DFT results

SnCdAsP (I2₁2₁2₁, No. 24) by r2SCAN -> volume 26.9 Å³ per atom
WCrB₂ (Amm2, No. 38) by SevenNet-l3i5 (machine-learned potential) -> volume 9.5 Å³ per atom
Si3GeCSn (P1) by PBEsol -> volume 18.6 Å³ per atom
V₃Nb (Fm3̄m, No. 225) by PET-OMAD-S (machine-learned potential) -> volume 14.1 Å³ per atom
SnGeS₂Se₂ (C2/m, No. 12) by rev-vdW-DF2 -> volume 23.5 Å³ per atom
TiPtSi2 (Pmn21) by PBE -> volume 15.5 Å³ per atom
CoSc₃C₄ (Immm, No. 71) by SevenNet-0 (machine-learned potential) -> volume 11.2 Å³ per atom; vs lab value: volume = 11.11 Å³/atom (293 K, diffraction)
SnIn (P4/mmm, No. 123) by r2SCAN -> volume 27.1 Å³ per atom
Ni₂PtFe (Pmmm, No. 47) by PET-OMat-S (machine-learned potential) -> volume 12.4 Å³ per atom
Al₂InScZn₂O₈ (C2/m, No. 12) by MACE-MPA-0+D3(BJ) (machine-learned potential) -> volume 11.1 Å³ per atom
SrPbSi2O6 (P4/mmm) by PBEsol -> volume 10.0 Å³ per atom
B1 HfN by LDA -> volume 11.1 Å³ per atom; vs lab value: volume = 11.53 Å³/atom (diffraction)
Sc2O2Se (I4/mmm) by SevenNet-0 (machine-learned potential) -> volume 15.0 Å³ per atom
TaNbTe8 (P422) by r2SCAN -> volume 30.3 Å³ per atom
CdMgGa₂In₂O₈ (Cm, No. 8) by PBEsol -> volume 12.3 Å³ per atom
Sc₂Sb₂S₃Te₃ (Cm, No. 8) by PBE+D3(BJ) -> volume 26.3 Å³ per atom